{"formula": "potassium tetracyanothallate(III)", "sg": "I4₁/a", "xc": "DD-r2SCANH with spin-orbit coupling", "DD-r²SCANH direct–fundamental gap difference Eg,dir − Eg [eV]": 0.13}
{"formula": "Ba₈AlRh₇F₄₀", "sg": "P1̄", "case": "(11̄0)-oriented surface", "xc": "DFT-r2SCAN", "γ_surf [J/m^2]": 0.21}
{"formula": "Tl₂TeS₃", "sg": "Pnma", "xc": "r2SCAN+rVV10", "net magnetic moment μ [Bohr magnetons per atom]": 0.00}
{"formula": "GaAlAsP", "sg": "I212121", "xc": "DFT-HSE06", "calculated Eg^dir [eV]": 2.21}
{"formula": "KHoO2", "sg": "R-3m", "case": "(0001) surface", "xc": "r2SCAN+rVV10", "remark": "4f levels left out", "VBM depth below vacuum (semi-local functional) [eV]": 1.55, "semilocal EA [eV]": -2.94}
{"formula": "Mn₄Al₁₁", "sg": "P1̄", "case": "(011̄)-oriented surface", "xc": "DFT-r2SCAN", "γ_surf [J/m^2]": 1.51}
{"formula": "RbDyCdSe₃", "sg": "Cmcm", "xc": "DD-RSH-CAM", "remark": "4f levels left out", "calculated smallest vertical gap relative to the band gap Eg, both from DD-RSH-CAM [eV]": 0.00}
{"formula": "Ru2FeSn", "sg": "Fm-3m", "case": "(311) surface", "xc": "r2SCAN+rVV10", "electron work function [eV]": 4.38}
{"formula": "Sc₁₅In₁₆HfS₄₈", "sg": "P1", "xc": "HSE06+D3", "density [g cm⁻³]": 3.93, "energy relative to competing phases [meV per atom]": 66}
{"formula": "AuBe5-type ZrNi5", "sg": "F-43m", "xc": "DFT-r2SCAN", "formation enthalpy [eV/atom]": -0.30, "measured": "formation enthalpy = -209.9 kJ/mol (powder, calorimetry)"}
{"formula": "K₂Sc₂B₂TeO₁₀", "sg": "P2₁/c", "xc": "DFT-r2SCAN", "formation enthalpy [eV/atom]": -2.56}
{"formula": "low-temperature germanium disulfide", "sg": "Fdd2", "case": "interstitial chlorine", "xc": "the study of a defect in DD-RSH-CAM (with r2SCAN's lattice and size correction)", "donor ionisation energy EC − ED calculated with DD-RSH-CAM [eV]": 2.43, "defect acceptor level above the VBM (DD-RSH-CAM) [eV]": 2.24, "DD-RSH-CAM energy separation between the deepest defect level and the nearer of the VBM and CBM [eV]": 2.24}